Computed values

ZnHgS₂ in Pmn2₁ by r2SCAN (remark: without LO-TO splitting) => highest-frequency Γ mode without LO–TO splitting 326 cm⁻¹
KOsF6 in R-3 by r2SCAN (remark: without LO-TO splitting) => highest-frequency Γ mode without LO–TO splitting 679 cm⁻¹
α-PbO2-type germanium dioxide by PBEsol (remark: without LO-TO splitting) => highest-frequency Γ mode without LO–TO splitting 784 cm⁻¹; vs experimental value: GeO2 (rutile, P42/mnm): highest zone-centre phonon = 870 cm⁻¹ (single crystal, nonpolarized backscattering Raman)
Mg4Cu2SnGe in P-6m2 by PET-MAD-S 1.6 (machine-learned potential) (remark: without LO-TO splitting) => highest-frequency Γ mode without LO–TO splitting 292 cm⁻¹
LaAg₂Ga₂ in I4/mmm by PET-OMat-S (machine-learned potential) (remark: without LO-TO splitting) => highest-frequency Γ mode without LO–TO splitting 215 cm⁻¹
MgSn2HgS4 in P2/m by PET-OMAD-S (machine-learned potential) (remark: without LO-TO splitting) => highest-frequency Γ mode without LO–TO splitting 249 cm⁻¹
BaMgCu₂P₂ in P-3m1, -0.5% (11-20) biaxial strain by r2SCAN (remark: without LO-TO splitting) => highest-frequency Γ mode without LO–TO splitting 276 cm⁻¹
AlB2-type zirconium diboride, [0001]–[1-100] shear strain: +4.5% by HISS (remark: without LO-TO splitting) => highest-frequency Γ mode without LO–TO splitting 830 cm⁻¹
ScMnNi₄ in F-43m by HSE06 (remark: without LO-TO splitting) => highest-frequency Γ mode without LO–TO splitting 355 cm⁻¹
Na2LiInI4 in I4/mmm by WC (remark: without LO-TO splitting) => highest-frequency Γ mode without LO–TO splitting 259 cm⁻¹
WMo2Ni in I4/mmm by PET-OMat-S (machine-learned potential) (remark: without LO-TO splitting) => highest-frequency Γ mode without LO–TO splitting 223 cm⁻¹
AlInSbBi in Pmm2 by r2SCAN (remark: without LO-TO splitting) => highest-frequency Γ mode without LO–TO splitting 295 cm⁻¹
MgCo in P4/mmm by HSE06 (remark: without LO-TO splitting) => highest-frequency Γ mode without LO–TO splitting 272 cm⁻¹
Ba2LaNbO6 in C2/m, +2% uniaxial strain along [100] by PBEsol (remark: without LO-TO splitting) => highest-frequency Γ mode without LO–TO splitting 749 cm⁻¹
CsNO2 in Cm by PBEsol (remark: without LO-TO splitting) => highest-frequency Γ mode without LO–TO splitting 1321 cm⁻¹
MgTi₂Mo in P4/mmm by PBEsol (remark: without LO-TO splitting) => highest-frequency Γ mode without LO–TO splitting 290 cm⁻¹